Simulation summary

* YPtNi (Imma, #74): HSE12s+SOC V/N 16.8 Å3/atom
* zirconium diselenide (R-3m, #166), +1.5% (0001) biaxial strain: BEEF-vdW calculated VBM–CBM gap 0.61 eV [measured: unstrained ZrSe2 (P-3m1): band gap = 1.18 eV]
* 1T-vanadium ditelluride (P-3m1, #164), +2.25% [1-100]/[11-20] shear strain: LDA magnetic moment 0.23 Bohr magnetons per atom
* ordered Mg0.25Hg0.75S (I-42m, #121): PBEsol minimum optical phonon frequency ω_min at the Γ point (imaginary modes negative) 28.45 1/cm
* Cd3Hg2SeTe4 (R3m, #160): Stillinger-Weber (force field) V/N 32.6 Å3/atom
* In2GaPSb2 (P-4m2, #115): SOGGA11 calculated VBM–CBM gap 0.00 eV
* ordered Al1.5Ga0.5O3 (Pc, #7): HSE06 calculated VBM–CBM gap 6.40 eV [measured: Al1.5Ga0.5O3 (alloy, R-3c): band gap = 7.88 eV (film, XPS energy-loss onset)]
* layered hexagonal MgMoN2: HSE06 calculated VBM–CBM gap 1.24 eV
* HfAgSi (P-6m2, #187): HSE06 (remark: doubtful: it includes the strain energy of another functional's geometry) formation enthalpy -0.23 eV/atom
* Cs3KPb4O6 (R3, #146): LDA hole conductivity effective mass (directional harmonic mean) 0.324 m_0, K2Pb2O3–Cs2Pb2O3 mixing energy (I213 endmembers as reference) 11.27 meV atom⁻¹
* HfZnCuAl (F-43m): MACE-MPA-0 (machine-learned potential) speed of sound (longitudinal, polycrystalline) 4.201 km/s, S-wave velocity of the polycrystalline material 1.923 km/s, θD^el 260.6 K
* ordered Ba0.2Sr0.8 (R-3m, #166): r2SCAN formation enthalpy 0.01 eV/atom
* KVOBr3Cl (P1, #1): HSE06 calculated lowest direct band-gap energy E_dir 2.068 eV
* Na2TiSe3 (Imm2, #44): r2SCAN (remark: without LO-TO splitting) highest phonon wavenumber at q = 0 (without LO–TO splitting) 375 1/cm
* TaWCN (Pmn2_1, #31): PBEsol θD^el 569.4 K
* Cs2NaRhF6 (Fm-3m, #225), +1.5% (001) biaxial strain: r2SCAN static dielectric constant 6.5